Simulation summary

cubic Laves phase HfCo2 (FM ordering) was studied in GGA-PBE, where its ΔHf equals -0.37 eV atom⁻¹. As measured, HfCo2 (Fd-3m) has a formation enthalpy of -118 kJ/mol, or -0.408 eV per atom (by direct synthesis calorimetry).
Within r²SCAN, orthorhombic TiAl2 in Cmmm, #65 (biaxially strained by +0.75% in the (001) plane) is found to have an average DOS within approximately ±0.2 eV of the Fermi level of 0.406 states/eV per atom.
tetragonal Fe6Co6PtNi in P4mm, #99 (uniaxially strained by +1.5% along [100]) was studied in GGA-PBE, where its cell length c equals 20.17 Å, its mass density equals 9.449 g/cm3, its average nearest-neighbor distance ⟨dNN⟩ equals 2.457 Å, its shortest Fe–neighbor distance in the first coordination shell equals 2.410 Å, its maximum distance from Fe to its first-shell neighbors equals 2.493 Å and its average transverse strain equals -0.596 %.
Within GGA-PBE, tetragonal In2ScAlO6 in P4/mmm, #123 (fixed La2ScAlO6 cell) is found to have an average DOS within approximately ±0.2 eV of the Fermi level of 0.373 states/eV per atom.
Within DFT-LDA, triclinic TaNb2W3 in P1, #1 is found to have a theoretical electronic band gap of 0.00 eV.
Within GGA-PBEsol, monoclinic MnFeAlAs in P21, #4 (uniaxially strained by +2% along [100]) is found to have a maximum distance from Mn to its first-shell neighbors of 2.999 Å and an average transverse strain of -0.467 %.
Within r²SCAN, hexagonal Ti2MoAlC2 in P63mc, #186 (biaxially strained by -3% in the (11-20) plane) is found to have an out-of-plane strain ε⊥ for the (11-20) orientation of 1.770 %.
orthorhombic Ca2NbSnO6 in Pmm2, #25 was studied in GGA-PBE, where its ΔHf equals -2.42 eV atom⁻¹.
Within GGA-PBEsol, PdPtSbBi in P3m1 is found to have an average DOS within approximately ±0.2 eV of the Fermi level of 0.530 states/eV per atom and a mean Fermi velocity ⟨vF⟩ of 7.233 10⁵ m/s.
trigonal InAlN2 in P3m1, #156 (biaxially strained by +1% in the (0001) plane) was studied in GW (G0W0 from PBE), where its theoretical minimum vertical band gap equals 1.535 eV. Experimentally, Al0.5In0.5N (alloy, wurtzite, P63mc) has an optical gap of 2.56 eV (film, sputtered on sapphire, degenerate n-type 10^20-10^21 cm-3, Burstein-Moss shifted).
A 2D slab of zirconium ditelluride (+0.5% uniaxial strain along the shortest lattice vector) was studied in MS2, where its average DOS within approximately ±0.2 eV of the Fermi level equals 0.271 states/eV per atom.
Al5PAs2Sb2 in Cm (-2.4% uniaxial strain along [001]) was studied in GGA-PBE, where its length of lattice vector a equals 13.73 Å, its unit-cell parameter b equals 4.181 Å, its cell length c equals 9.944 Å, its mass density equals 3.713 g/cm3, its average nearest-neighbor distance ⟨dNN⟩ equals 2.477 Å and its shortest Sb–neighbor distance in the first coordination shell equals 2.637 Å.
orthorhombic AgFeMnO4 in Pnma, #62 was studied in PBE+U, where its length of lattice vector a equals 9.477 Å, its unit-cell parameter b equals 6.421 Å and its cell length c equals 5.441 Å.
A sheet of CoCl2 (-1.5% uniaxial strain along a shortest lattice vector) was studied in PW91, where its min. optical phonon freq. at Γ (imag. as negative) equals 152.3 cm^-1.
HfTi3O8 in Cm was studied in GGA-PBE, where its length of lattice vector a equals 12.65 Å, its unit-cell parameter b equals 3.859 Å, its cell length c equals 8.842 Å, its mass density equals 4.840 g/cm3, its average nearest-neighbor distance ⟨dNN⟩ equals 1.868 Å and its β angle of the conventional unit cell equals 134.3 °.
trigonal AuCuSn2 in P-3m1, #164 (biaxially strained by +1% in the (0001) plane) was studied in GGA-PBEsol, where its volume per atom equals 20.7 Å3/atom.
tetragonal TiCoCu2 in P4mm, #99 (biaxially strained by +0.5% in the (001) plane) was studied in DFT-LDA, where its theoretical electronic band gap equals 0.00 eV.
Within SevenNet-l3i5 (machine-learned potential), monoclinic Zn2GaAl3O8 in Cm, #8 (remark: without LO-TO splitting) is found to have a highest Γ-point phonon frequency of 790 cm^-1.
Within GGA-PBE, orthorhombic HfZr2SnO8 in Pmm2, #25 (fixed HfZr2TiO8 cell) is found to have a theoretical minimum vertical band gap of 2.673 eV.
rock-salt silver(I) chloride in Fm-3m, #225 (uniaxially strained by -1.5% along [001]) was studied in r²SCAN, where its volume per atom equals 21.2 Å3/atom. Experiment gives unstrained AgCl (Fm-3m) a volume of 21.33 Å³/atom (diffraction).
Within DFT-LDA, trigonal Sc2InN3 in P-3m1, #164 is found to have a volume per atom of 11.4 Å3/atom.
Within WC, tetragonal LaCu2Ge2 in I4/mmm, #139 is found to have a volume per atom of 17.7 Å3/atom.
Within r²SCAN, monoclinic Co2Ni in Cm, #8 is found to have a volume per atom of 10.6 Å3/atom.
InAlP2 in P-4m2 (-0.5% uniaxial strain along [001]) was studied in GGA-PBEsol, where its strain energy per atom equals 0.115 meV/atom and its σ (uniaxial, tension positive) equals -0.327 GPa.
TaNbGe in P3m1 was studied in PET-OMAD-S (machine-learned potential), where its min. optical phonon freq. at Γ (imag. as negative) equals 124.1 cm^-1.
cadmium telluride (under +3% shear between [110] and [001]) was studied in SevenNet-0 (machine-learned potential), where its strain energy per atom equals 1.402 meV/atom and its shearing stress (τ) equals 0.410 GPa.
hexagonal HfSiC2 in P63mc, #186 (biaxially strained by -1.6% in the (0001) plane) was studied in GGA-PBEsol, where its out-of-plane strain ε⊥ for the (0001) orientation equals 1.439 %.
Within PET-MAD-S 1.6 (machine-learned potential), ZrO2 in P42/nmc is found to have a min. optical phonon freq. at Γ (imag. as negative) of 68.07 cm^-1.
Within HSE06@PBE, rhombohedral B2AsSb in R3m, #160 is found to have a theoretical electronic band gap of 1.28 eV.
Within SCAN, trigonal Pb3C2Ge in P3m1, #156 (remark: doubtful: it includes the strain energy of another functional's geometry) is found to have a ΔHf of 1.22 eV atom⁻¹.
Within WC, L11 NiCu is found to have a mean Fermi velocity ⟨vF⟩ of 3.523 10⁵ m/s and a largest local magnetic moment (spin contribution) of 0.000 Bohr magnetons.
Within revPBE, Ba2MnCrO6 in P4/mmm is found to have an average DOS within approximately ±0.2 eV of the Fermi level of 0.452 states/eV per atom, a DOS spin polarization near EF of 99.94 % and a largest local magnetic moment (spin contribution) of 2.972 Bohr magnetons.